{"compound": "Ga6SbAs5", "space_group": "P31m", "method": "DFT (r2SCAN)", "lattice constant a [angstrom]": 7.012, "c lattice constant [angstrom]": 6.676, "crystal density [g/cm^3]": 5.343, "mean nearest-neighbour (NN) spacing [angstrom]": 2.469, "separation of the closest pair of atoms [angstrom]": 2.438}
{"compound": "FeZrSb", "space_group": "P63mc", "method": "DFT (r2SCAN)", "lattice constant a [angstrom]": 4.405, "c lattice constant [angstrom]": 6.725, "crystal density [g/cm^3]": 7.898, "mean nearest-neighbour (NN) spacing [angstrom]": 2.665, "separation of the closest pair of atoms [angstrom]": 2.628}
{"compound": "In4N2PSb", "space_group": "Amm2", "method": "DFT (r2SCAN)", "lattice constant a [angstrom]": 3.846, "unit-cell parameter b [angstrom]": 8.013, "c lattice constant [angstrom]": 11.47}
{"compound": "AlZn2CaSi", "space_group": "I-4m2", "method": "DFT (r2SCAN)", "lattice constant a [angstrom]": 4.019, "c lattice constant [angstrom]": 11.22, "crystal density [g/cm^3]": 4.140, "mean nearest-neighbour (NN) spacing [angstrom]": 2.620, "separation of the closest pair of atoms [angstrom]": 2.444}
{"compound": "Cu4AgTi", "space_group": "F-43m", "system": "Zn dopant on a Cu site (ZnCu), substituted fraction x = 1/16", "method": "DFT (r2SCAN)", "lattice constant a [angstrom]": 6.823, "average distance from the impurity site to the 6 nearest atoms [angstrom]": 2.417, "volume change per atom [%]": 0.585}
{"compound": "In3Ga4AlP8", "space_group": "Pm", "method": "DFT (r2SCAN)", "lattice constant a [angstrom]": 7.967, "unit-cell parameter b [angstrom]": 3.971, "c lattice constant [angstrom]": 11.25}
{"compound": "FeRhCa3O6", "space_group": "R-3c", "measured": "a = 9.188, c = 10.775 Å (K4CdCl6 type)", "method": "hybrid DFT (HSE06)", "lattice constant a [angstrom]": 9.153, "c lattice constant [angstrom]": 10.74}
{"compound": "orthorhombic perovskite calcium hafnium sulfide", "system": "Bi dopant on a Hf site (BiHf), substituted fraction x = 1/8", "method": "DFT (r2SCAN)", "lattice constant a [angstrom]": 7.038, "unit-cell parameter b [angstrom]": 9.610, "c lattice constant [angstrom]": 6.570, "average distance from the impurity site to the 6 nearest atoms [angstrom]": 2.691, "volume change per atom [%]": 1.643}
{"compound": "Ru2SrGe2", "space_group": "I4/mmm", "method": "DFT (r2SCAN)", "lattice constant a [angstrom]": 4.323, "c lattice constant [angstrom]": 10.32}
{"compound": "Sn4Cu3AgCa2", "space_group": "P-4m2", "method": "DFT (r2SCAN)", "lattice constant a [angstrom]": 4.414, "c lattice constant [angstrom]": 11.17}
{"compound": "Cu3GeO4", "space_group": "Pmn21", "method": "DFT (r2SCAN)", "lattice constant a [angstrom]": 6.421, "unit-cell parameter b [angstrom]": 5.474, "c lattice constant [angstrom]": 5.241, "crystal density [g/cm^3]": 5.900, "mean nearest-neighbour (NN) spacing [angstrom]": 1.829, "separation of the closest pair of atoms [angstrom]": 1.750}
{"compound": "Ni3Ti-type Pt3Ti", "system": "W dopant on a Ti site (WTi) (site 1 of 2), substituted fraction x = 1/8", "method": "DFT (r2SCAN)", "lattice constant a [angstrom]": 5.543, "c lattice constant [angstrom]": 9.081, "average distance from the impurity site to the 12 nearest atoms [angstrom]": 2.771, "volume change per atom [%]": 0.194}
{"compound": "AlIn6PSb6", "space_group": "P1", "system": "Pb dopant on an In site (PbIn) (site 3 of 3), substituted fraction x = 1/12", "method": "DFT (PBEsol)", "lattice constant a [angstrom]": 6.404, "unit-cell parameter b [angstrom]": 7.829, "c lattice constant [angstrom]": 10.13, "average distance from the impurity site to the 4 nearest atoms [angstrom]": 2.946, "volume change per atom [%]": 1.357}
{"compound": "PtNi6Ge4", "space_group": "P3m1", "system": "Sb dopant on a Ge site (SbGe) (site 1 of 4), substituted fraction x = 1/12", "method": "DFT (r2SCAN)", "lattice constant a [angstrom]": 3.930, "c lattice constant [angstrom]": 10.97, "average distance from the impurity site to the 7 nearest atoms [angstrom]": 2.667, "volume change per atom [%]": 1.747}
{"compound": "GaCuPt2Sr", "space_group": "I-4m2", "system": "Ag dopant on a Cu site (AgCu), substituted fraction x = 1/5", "method": "DFT (r2SCAN)", "lattice constant a [angstrom]": 4.235, "c lattice constant [angstrom]": 10.96, "average distance from the impurity site to the 4 nearest atoms [angstrom]": 2.679, "volume change per atom [%]": 1.444}
{"compound": "InCuFe2Se4", "space_group": "I-42m", "measured": "a = 5.769, c = 11.495 Å (powder X-ray diffraction)", "method": "DFT (r2SCAN)", "lattice constant a [angstrom]": 5.681, "c lattice constant [angstrom]": 11.64}